Crystal, Symmetry, Case, Theory, Remark, Mean atomic volume [Å^3/atom], expt.
C26H18N4Ni, Cmc21, at 6 GPa, r2SCAN+rVV10, -, 7, "C26H18N4Ni (Cmc21) at ambient pressure: volume = 9.38 Å³/atom (150 K, diffraction)"
HfPo, F-43m, -, PBEsol+SOC, -, 36, HfPo (P63/mmc): volume = 23.95 Å³/atom (diffraction)
Mn3B, Pnma, -, MACE-MPA-0 (machine-learned potential), -, 10, -
MgYNi2, P63/mmc, -, PBEsol, -, 17, -
KRbSn2O3, R-3m, -, HSE06, -, 23, -
Fe3IrSi4, R3, -, HSE06, doubtful, 12, -
NaLi3Au4Br8, R-3m, +2.4% biaxial strain in the (0001) plane, PET-MAD-S 1.6 (machine-learned potential), -, 29, -
Mg2Pb2SbPAs2, P1, -, PBEsol, -, 30, -